According to r²SCAN, CsLu(SeO₄)₂ [P3̄, trigonal] has a volume per atom of 19 Å³ per atom. At the r²SCAN level, Hf₂ZrIrAu₂Ga₃ [Amm2, orthorhombic] shows a volume per atom of 18 Å³ per atom. According to r²SCAN, Ra2PaF11 [Ibam] has a volume per atom of 20 Å³ per atom. According to r²SCAN, Li3CuU2S6 [P-1] has a volume per atom of 21 Å³ per atom. According to r²SCAN+U, Tl₂SrUF₈ [Pmmm, orthorhombic] has a volume per atom of 18 Å³ per atom. At the r²SCAN level, Tm2ReC2 [Pnma] shows a volume per atom of 16 Å³ per atom. At the r²SCAN+U level, Ba₂MnO₄ [Pnma, orthorhombic] shows a volume per atom of 17 Å³ per atom. According to r²SCAN, Pr₅Rh₄Sn₁₀ [P4/mbm, tetragonal] has a volume per atom of 25 Å³ per atom. According to r²SCAN, Tl₂Hg₃F₈ [C2/m, monoclinic] has a volume per atom of 20 Å³ per atom. At the r²SCAN level, Be₂B₂₄C [C222, orthorhombic] shows a volume per atom of 7 Å³ per atom. According to r²SCAN, CaPtAu₂ [P4/mmm, tetragonal] has a volume per atom of 18 Å³ per atom. At the r²SCAN level, Hf₂Ni₂InSb [Pm, monoclinic] shows a volume per atom of 19 Å³ per atom. At the r²SCAN level, SrYSi₃ [Cmcm, orthorhombic] shows a volume per atom of 22 Å³ per atom. According to r²SCAN+U, AgCuO₂ [P6₃/mmc, hexagonal] has a volume per atom of 12 Å³ per atom. In experiments on AgCuO2 (R-3m), the volume is 12.39 Å³/atom (diffraction). At the r²SCAN level, NaLaEuH₆ [P3, trigonal] shows a volume per atom of 13 Å³ per atom. At the r²SCAN+rVV10 level, Cs₆BaI₈ [R3̄, rhombohedral] shows a volume per atom of 54 Å³ per atom. At the r²SCAN+rVV10 level, Rb₂GeO₂Se [C2/m, monoclinic] shows a volume per atom of 25 Å³ per atom. At the r²SCAN level, Rb3Na4Au4 [Immm] shows a volume per atom of 31 Å³ per atom. According to r²SCAN+rVV10, K₄Pa₃USe₈ [R3̄m, rhombohedral] has a volume per atom of 29 Å³ per atom. At the r²SCAN level, AlB2-type LuB₂ [P6/mmm, hexagonal] shows a volume per atom of 11 Å³ per atom. In experiments on it, the volume is 11.26 Å³/atom (diffraction). According to r²SCAN, MoSi [Cmcm, orthorhombic] has a volume per atom of 14 Å³ per atom. According to r²SCAN, EuHf(BO3)2 [R-3] has a volume per atom of 12 Å³ per atom. At the r²SCAN+rVV10 level, K₂ZrAs₂S₆ [P3̄, trigonal] shows a volume per atom of 25 Å³ per atom. According to r²SCAN, MgPdF6 [P-31c] has a volume per atom of 12 Å³ per atom. Experimentally, MgPdF6 (R-3) has a volume of 12.06 Å³/atom (diffraction).